First-principles data

Y7Al24VO48 (P1) | r2SCAN meta-GGA | incompressibility: 166 GPa
Cu2Mo3Se4(010) (P-1), slab: large | r2SCAN meta-GGA | r2SCAN Ead(OH): 0.382 eV
Cu7Ag(103) (P4/mmm) | r2SCAN meta-GGA (remark: perhaps lowered by a distortion) | specific surface energy: 1.49 J/m^2
MnP-type IrSi (Pnma) | r2SCAN meta-GGA | formation energy per atom: -0.73 eV/atom; vs measured: formation enthalpy -129 kJ/mol, or -0.667 eV per atom
Y5Ga3(11-22) (P6_3/mcm) | r2SCAN meta-GGA | specific surface energy: 1.08 J/m^2
RaSn3O4 (P-62c) | r2SCAN meta-GGA | density: 6.59 g/cm³ | E_hull (compound itself excluded from the hull): 11 meV atom⁻¹ | cohesive energy per atom: 4.64 eV/atom
Ba2SnTe3(20-1) (C2/c) | PET-MAD | non-dissociative H2O adsorption energy for structures optimised and evaluated with a machine-learning interatomic potential: -0.64 eV
V (Im-3m), (110) surface, slab: large | BEEF-vdW, on RPBE's structures | CO adsorption energy (BEEF-vdW): -2.42 eV